{"compound": "nickel monoxide", "space_group": "P42/mmc", "system": "lattice fixed to that of CuO", "method": "PBEsol", "average nearest-neighbor distance [Å]": 1.930, "average distance from the Ni site to its 4 nearest neighbors [Å]": 1.930}
{"compound": "Ge5SSe4", "space_group": "Immm", "method": "PET-MAD-S 1.6 (machine-learned potential)", "heat of formation [eV atom⁻¹]": -0.14}
{"compound": "BaHfO2S", "space_group": "P4/mmm", "system": "lattice fixed to that of PbHfO2S", "method": "AM05", "remark": "doubtful", "orientationally averaged effective hole mass (harmonic average) [m₀]": 1.534}
{"compound": "GaAlNP", "space_group": "Pmc21", "system": "ε_biax = -1.5% in the (001) plane", "method": "PBEsol", "longest center-to-vertex distance in the Al coordination polyhedron [Å]": 1.897, "strain component in the direction normal to (001) [%]": 0.750}
{"compound": "GaAl2N3", "space_group": "P3m1", "system": "ε_biax = +2% in the (11-20) plane", "method": "PBEsol", "unit-cell parameter a [Å]": 3.164, "c lattice constant [Å]": 7.803, "crystallographic density Dx [g cm⁻³]": 4.130, "average nearest-neighbor distance [Å]": 1.919, "distance from nitrogen to the closest atom in its first coordination shell [Å]": 1.913, "longest center-to-vertex distance in the N coordination polyhedron [Å]": 1.985}
{"compound": "Al4P3As", "space_group": "Amm2", "system": "lattice fixed to that of Ga4P3As", "method": "r2SCAN", "orientationally averaged effective hole mass (harmonic average) [m₀]": 0.331}
{"compound": "AgO2", "space_group": "Fd-3m", "system": "lattice fixed to that of CuO2", "method": "r2SCAN", "remark": "doubtful", "electronic density of states near the Fermi level (within about 0.4 eV) [states/eV per atom]": 1.019}
{"compound": "In3Ga4AlTe8", "space_group": "P3m1", "method": "r²SCAN+D3(BJ)", "orientationally averaged effective hole mass (harmonic average) [m₀]": 0.203}
{"compound": "WMoSTe3", "space_group": "P3m1", "method": "GW (G0W0 from PBE)", "calculated smallest direct gap [eV]": 1.151}
{"compound": "cesium manganese iodide", "space_group": "P63/mmc", "observed": "ordered moment = 3.7 μB (for Mn, at a low temperature, by neutron scattering)", "method": "PBE", "largest on-site spin moment [μB]": 4.224}
{"compound": "Fe4Co3Ni", "space_group": "Cmmm", "system": "+0.75% axial strain in the [010] direction", "method": "PBE", "unit-cell parameter a [Å]": 5.652, "length of lattice vector b [Å]": 11.35, "c lattice constant [Å]": 2.868, "crystallographic density Dx [g cm⁻³]": 8.281, "average nearest-neighbor distance [Å]": 2.458, "distance from nickel to the closest atom in its first coordination shell [Å]": 2.476}
{"compound": "NiIrGe", "space_group": "P4/nmm", "method": "SevenNet-l3i5 (machine-learned potential)", "remark": "without LO-TO splitting", "highest optical phonon frequency at Γ [cm-1]": 316}
{"compound": "Pb5STe4", "space_group": "I4/mmm", "system": "3 GPa", "method": "HSEsol", "calculated band-gap energy [eV]": 0.43}
{"compound": "Ga5AlSb6", "space_group": "P3m1", "system": "-0.75% biaxial strain in the (11-20) plane", "method": "r2SCAN", "strain component in the direction normal to (11-20) [%]": 0.430}
{"compound": "CaGa2Sb2", "space_group": "R-3m", "method": "PBE", "electronic density of states near the Fermi level (within about 0.2 eV) [states/eV per atom]": 0.072}
{"compound": "MnVO4", "space_group": "Cmcm", "system": "-1.5% axial strain in the [100] direction", "method": "LDA", "V/N [Å3/atom]": 10.5}